{"compound": "CaReF6", "space_group": "R-3", "system": "-2.4% uniaxial strain along [0001]", "method": "SevenNet-0 (machine-learned potential)", "remark": "doubtful", "E_strained − E_unstrained [meV atom⁻¹]": 0.652, "longitudinal stress in uniaxial tension (+) or compression (−) [GPa]": -0.438}
{"compound": "ScAlO3", "space_group": "P21/m", "method": "GAM", "B0 [GPa]": 141, "experiment": "ScAlO3 (Pnma): bulk modulus = 218 GPa (isothermal equation of state from diffraction to 5.2 GPa)"}